First-principles data

r2SCAN+rVV10 predicts that a two-dimensional (2D) nanosheet of orthorhombic tin monosulfide in Pnma (1 layer) has a VBM depth below vacuum of 4.95 eV. In the lab, SnS (Pnma) shows an ionisation energy of 4.71 eV (single crystal, 300 K, XPS).
r2SCAN meta-GGA gives the (11-20) surface of KO3Br in R3m (12.1 Å film) a VBM depth below vacuum of 6.81 eV.
PBE+D3(BJ) gives a (11-20)-oriented surface of IGZO (InGaZnO4) in R3m (8.3 Å film) a VBM depth below vacuum of 6.04 eV.
DFT (PBEsol) predicts that a LiCuClBr(11-20) slab in P3m1 (9.7 Å film) has a VBM depth below vacuum of 5.19 eV.
LAK gives an ordered Cd0.4Zn0.6Se0.8Te0.2(1 0 0) slab in Imm2 (6.3 Å film) a VBM depth below vacuum of 5.74 eV.
DFT-LDA gives the (0001) surface of K3Sb in P63/mmc (16.0 Å film) a VBM depth below vacuum of 2.55 eV. In the lab, K3Sb (phase not stated) shows an ionisation energy of 2.6 eV (film, effective photoemission threshold of photocathode).
rev-vdW-DF2 predicts that a two-dimensional (2D) nanosheet of tungstenite (tungsten disulfide) in P6_3/mmc (4 layers) has a VBM depth below vacuum of 5.38 eV. Experimentally, WS2 (R3m) has an ionisation energy of 5.74 eV (film, 1 layer).
DFT (PBEsol) gives an ordered In0.8Ga0.2P(1 0 0) slab in Imm2 (4.1 Å film) a VBM depth below vacuum of 5.43 eV.